First-principles data

r²SCAN run on Sr8HfTi7O24 (I4mm) finished: volume per atom = 12.2 A^3/atom
r2SCAN+U run on Lu7O32W8Zr (P1, triclinic) finished: volume per atom = 11.7 A^3/atom
r²SCAN run on Ag2BaGe2 (I4/mmm, tetragonal) finished: volume per atom = 23.1 A^3/atom [expt.: volume = 22.42 Å³/atom (diffraction)]
r²SCAN run on Cd2In2O5 (R3m, rhombohedral) finished: volume per atom = 14.7 A^3/atom
HSEsol run on As16Mg8Sn7Ti (I-4, tetragonal) finished: volume per atom = 26.7 A^3/atom
HSE run on In2MgN2 (R-3m, rhombohedral) finished: volume per atom = 14.5 A^3/atom
GGA-PBEsol run on TiBe (Pm-3m) finished: volume per atom = 12.3 A^3/atom
r²SCAN run on Fe5Ge2 (R-3m, rhombohedral) finished: volume per atom = 12.4 A^3/atom
r²SCAN run on C2SiZr4 (P63/mmc, hexagonal) finished: volume per atom = 16.7 A^3/atom
r²SCAN run on Ca3Ga3N5 (P-1) finished: volume per atom = 13.8 A^3/atom
r²SCAN run on BCd2Rh2 (Cmcm, orthorhombic) finished: volume per atom = 14.4 A^3/atom
r²SCAN run on Ba24Ge7TaO40 (I-4m2) finished: volume per atom = 17.5 A^3/atom